Calculated properties

| compound | space group | case | functional | remark | result | experiment |
|---|---|---|---|---|---|---|
| c-boron phosphide | - | - | PBE+D3(BJ) | - | hole eff. mass (directional harmonic avg.) 0.285 m₀ | - |
| trigonal RhCuAl2 | P3m1, No. 156 | - | DFT (PBEsol) | - | compression modulus 136 GPa | - |
| tetragonal ScAl2N3 | I-4m2, No. 119 | - | SevenNet-0 (machine-learned potential) | without LO-TO splitting | top zone-centre optical mode 720 cm⁻¹ | - |
| NaCl-type barium sulfide | - | +2.4% biaxial strain in the (001) plane, other dimensions held | DFT (PBE) | - | calculated minimum vertical band gap 2.319 eV | unstrained BaS (NaCl type, Fm-3m): smallest direct gap = 3.94 eV (single crystal, 2 K, direct gap at X point) |
| D022 titanium trialuminide | - | - | DFT (PBEsol) | - | resistivity ρ at 300 K 9.9 micro-ohm cm | TiAl3 (I4/mmm): resistivity = 20 μΩ cm (film, approximate value) |
| B1 strontium oxide | - | -0.5% biaxial strain in the (111) plane | GLLB-SC | - | calculated bandgap energy 6.93 eV | unstrained SrO (Fm-3m): band gap = 5.7 eV |
| trigonal InGa2P2As | P3m1, No. 156 | - | DFT (PBEsol) | - | calculated bandgap energy 0.56 eV | - |
| zinc-blende silicon carbide | - | at 5 GPa | AM05 | without LO-TO splitting | top zone-centre optical mode 808 cm⁻¹ | SiC (3C (zinc blende), F-43m) at ambient pressure: highest zone-centre phonon = 797.5 cm⁻¹ (292 K, FTIR reflectance) |
| rock-salt CdTe | Fm-3m | - | DFT (PBEsol) | - | transverse wave speed cT in a polycrystalline solid 1.743 km/s; Debye temperature ΘD from the average sound velocity 193.6 K | CdTe (phase not stated): Debye temperature = 158 K (bulk value); CdTe (zincblende, F-43m): transverse speed of sound = 1.7 km/s (300 K) |
| delta-titanium hydride | Fm-3m, No. 225 | - | WC | - | near-Fermi-level density of states (DOS, window half-width ≈ 0.2 eV) 0.579 states/eV per atom; average vF 1.923 10⁵ m/s | - |
| tetragonal NbRuAl2 | I-4m2, No. 119 | - | DFT (PBEsol) | - | E_f -0.35 eV atom⁻¹ | - |
| trigonal CsRb2I3 | P-3m1, No. 164 | - | HSE06@PBE | - | calculated bandgap energy 4.59 eV | - |